{"formula": "Cu4AlRh", "sg": "P4/mmm, No. 123", "xc": "r2SCAN meta-GGA", "density [g/cm3]": 8.682, "average nearest-neighbor distance [Å]": 2.493, "lattice constant a [Å]": 2.974, "unit-cell edge length c [Å]": 8.304, "mean bond length between the Al site and its 12 nearest neighbours [Å]": 2.625}
{"formula": "Zr4Ti3NbGe4", "sg": "I-42m", "xc": "r²SCAN+SOC", "density of electronic states g(E) within roughly 0.4 eV on either side of the Fermi level [states/eV per atom]": 0.696, "mixing energy relative to ZrTiGe and ZrNbGe in the P4/nmm structure [meV/atom]": -5.025}
{"formula": "Cd7S6Se", "sg": "R3m", "xc": "Stillinger-Weber (force field)", "K0 [GPa]": 60}
{"formula": "V5Cu", "sg": "Cmmm", "xc": "MACE-MPA-0 (machine-learned potential)", "remark": "without LO-TO splitting", "maximum zone-center phonon frequency (no LO-TO splitting) [1/cm]": 203}
{"formula": "ZrNbCN", "sg": "R3m, No. 160", "case": "on the lattice of VZrCN", "xc": "rSCAN", "calculated band-gap energy [eV]": 0.00}
{"formula": "AlBP2", "sg": "R3m, No. 160", "xc": "r2SCAN meta-GGA", "lattice constant a [Å]": 3.525, "unit-cell edge length c [Å]": 17.83, "density [g/cm3]": 2.589, "average nearest-neighbor distance [Å]": 2.083, "distance from boron to the closest atom in its first coordination shell [Å]": 1.972, "longest B bond length in the first coordination shell [Å]": 2.127}
{"formula": "ordered ZnS0.2Se0.6Te0.2", "sg": "R3m, No. 160", "xc": "Stillinger-Weber (force field)", "volume [Å3/atom]": 23.5}
{"formula": "Ba3MoO6", "sg": "C2/m", "xc": "HISS+SOC", "frequency of the lowest Γ-point optical mode (negative values denote imaginary frequencies) [1/cm]": 69.22}
{"formula": "ordered Sn0.25Si0.75", "sg": "P-3m1, No. 164", "case": "at 1.5 GPa", "xc": "r2SCAN meta-GGA", "relative volume change [%]": -1.860}
{"formula": "SbCrF6", "sg": "R-3, No. 148", "xc": "r²SCAN+rVV10", "harmonic mean of the directional hole effective masses [m0]": 3.058, "maximum spin magnetic moment on a single atom [μB]": 2.551}
{"formula": "InAgSTe", "sg": "I2_12_12_1, No. 24", "xc": "r²SCAN+SOC", "volume [Å3/atom]": 28.9}
{"formula": "Pd2Au", "sg": "Immm", "xc": "GGA-PBEsol", "electrical resistivity at 300 K [μΩ cm]": 6.9}
{"formula": "Mg2SrTeO6", "sg": "R-3, No. 148", "xc": "MACE-MPA-0+D3(BJ) (machine-learned potential)", "c44 [GPa]": 64.91, "polycrystalline Poisson's ratio ν (Hill average)": 0.271, "vL (polycrystal) [km s⁻¹]": 6.967, "isotropic aggregate VS [km s⁻¹]": 3.906, "elastic-constant Debye temperature TD [K]": 554.3}
{"formula": "Al3PSb2", "sg": "I-4m2", "xc": "GGA-PBEsol", "volume [Å3/atom]": 25.9}
{"formula": "Cu3In", "sg": "Pm-3m", "xc": "GGA-PBEsol", "volume [Å3/atom]": 13.7}
{"formula": "ZnLa2BaSe5", "sg": "I4/mcm, No. 140", "xc": "r2SCAN meta-GGA", "remark": "without LO-TO splitting", "maximum zone-center phonon frequency (no LO-TO splitting) [1/cm]": 254}
{"formula": "thorianite (thorium oxide)", "case": "-1.5% uniaxial strain along [111]", "measured": "unstrained ThO2 (Fm-3m): thermal conductivity 13 W/(m K) (300 K), thermal conductivity 14 W/(m K) (300 K); unstrained ThO2 (cubic, Fm-3m): thermal conductivity 10 W/(m K) (ceramic, 293 K)", "xc": "r2SCAN meta-GGA", "frequency of the lowest Γ-point optical mode (negative values denote imaginary frequencies) [1/cm]": 271.9, "isotropic average of the lattice thermal conductivity tensor at room temperature [W/m·K]": 16.31, "phonon thermal conductivity perpendicular to the c-axis at room temperature [W/m·K]": 15.90, "c-axis κ_lat at room temperature [W/m·K]": 17.13, "Tr(κL)/3 at room temperature with zero isotopic mass variance [W/m·K]": 16.33}
{"formula": "SnRu2Zr", "sg": "Fm-3m, No. 225", "case": "+1% biaxial strain in the (001) plane", "xc": "GGA-PBEsol", "frequency of the lowest Γ-point optical mode (negative values denote imaginary frequencies) [1/cm]": 181.0}
{"formula": "PtIrMo", "sg": "I4mm, No. 107", "xc": "PET-OMAD-S (machine-learned potential)", "arithmetic mean of the Voigt and Reuss shear moduli [GPa]": 134.8, "polycrystalline Young's modulus (Hill) [GPa]": 349.9, "c11 [GPa]": 509.5, "c12 [GPa]": 119.1, "c13 [GPa]": 222.7, "c33 [GPa]": 447.4}
{"formula": "NiRh5", "sg": "P4/mmm, No. 123", "case": "+2% uniaxial strain along [001], other dimensions held", "xc": "r2SCAN meta-GGA", "average nearest-neighbor distance [Å]": 2.632, "distance from nickel to the closest atom in its first coordination shell [Å]": 2.585, "longest Ni bond length in the first coordination shell [Å]": 2.679}
{"formula": "V2CIn", "sg": "P6_3/mmc, No. 194", "xc": "mBEEF", "E_f [eV atom⁻¹]": -0.40}
{"formula": "LaCuS2", "sg": "P3m1", "case": "+2.25% shear strain between [0001] and [1-100]", "xc": "GGA-PBEsol", "strain energy Es [meV/atom]": 0.740, "shear component of the stress tensor [GPa]": 0.491}
{"formula": "hexagonal close-packed metallic rhodium", "case": "at 8 GPa", "xc": "DFT-LDA", "remark": "doubtful", "mean carrier speed at the Fermi energy [10⁵ m/s]": 4.181}
{"formula": "ZnTi", "sg": "Cmmm, No. 65", "xc": "TPSS", "volume [Å3/atom]": 14.9}